monoclinic Zn₄S₂SeTe [Pm], uniaxial ε_[100] = +1.6%, ε_⊥ = 0; HSE06 hybrid DFT; calculated band gap E_g 1.87 eV
hexagonal AgF₃ [P6₃22]; WC; calculated band gap E_g 0.00 eV
tetragonal Sr₂RhGaN [P4/mmm]; HSE06 hybrid DFT; calculated band gap E_g 0.00 eV
tetragonal ZnSe [P4₂/mnm]; PBEsol+D3(BJ); calculated band gap E_g 1.50 eV [experiment: ZnSe (phase not stated): band gap = 2.7 eV (300 K, direct; zincblende and wurtzite not distinguished)]
orthorhombic HfPb₂GeO₈ [Pmmm], lattice parameters set to HfSn₂GeO₈ values; HSE06 hybrid DFT; calculated band gap E_g 2.26 eV
tetragonal ZrTaSn [P4/nmm]; SCAN; calculated band gap E_g 0.00 eV
CaCd2Ga2N4 [Cm]; GW (G0W0@r2SCAN); calculated band gap E_g 0.93 eV
cubic In₄BiSb₃ [P4̄3m], uniaxial ε_[001] = +2.4%, ε_⊥ = 0; r2SCAN meta-GGA; calculated band gap E_g 0.00 eV
orthorhombic Cd₂Zn₃Se₄Te [Imm2]; HSE06 hybrid DFT; calculated band gap E_g 1.51 eV
tetragonal Pb₂MgSnTe₄ [P4mm]; DFT (PBEsol) (remark: doubtful: the gap is so narrow that the bands may be crossed or inverted); calculated band gap E_g 0.06 eV
Cu2CdSnSe3Te [Cm]; LAK; calculated band gap E_g 0.19 eV
YAuSe2 [R-3m]; DD-r2SCANH; calculated band gap E_g 2.68 eV
orthorhombic Ga₂TaAsO₈ [Cmmm], (010) in-plane biaxial strain of -2.4%; HSE06 hybrid DFT; calculated band gap E_g 3.39 eV
orthorhombic BaMg₂Sb₂ [Fddd]; DFT (PBEsol); calculated band gap E_g 0.37 eV
ilmenite-type MgGeO₃; r2SCAN0; calculated band gap E_g 7.18 eV [experiment: MgGeO3 (Pbca): optical gap = 5.68 eV (polycrystal, 295 K, diffuse reflectance)]
tetragonal CsKRb₂Mg₄P₄ [I4mm], (100) in-plane biaxial strain of -1%; GW (G0W0@r2SCAN); calculated band gap E_g 2.76 eV
HfV3P2 [I4mm], +0.75% biaxial strain in the (110) plane; r2SCAN meta-GGA; calculated band gap E_g 0.00 eV
rhombohedral KCu₄P₃ [R3̄m]; TPSS; calculated band gap E_g 0.00 eV
In4AlN4Sb [R3m]; rev-vdW-DF2; calculated band gap E_g 0.00 eV
wolframite-type ScTaO4 [P2/c]; vdW-DF3-opt1; calculated band gap E_g 4.16 eV
tetragonal CdHg₂ZnTe₄ [P4̄m2], (110) in-plane biaxial strain of -2%; B1WC; calculated band gap E_g 0.66 eV
monoclinic HfS₃ [P2₁/m]; DFT-LDA; calculated band gap E_g 0.78 eV [experiment: optical gap = 2.8 eV (ZrSe3 type, optical absorption)]
monoclinic MoAs₂ [C2/m], initialized in the C2/m phase; vdW-DF-C09; calculated band gap E_g 0.00 eV [experiment: band gap = 0 eV (a metal, no gap)]
NaNCO [R3m]; DFT (PBEsol); calculated band gap E_g 4.40 eV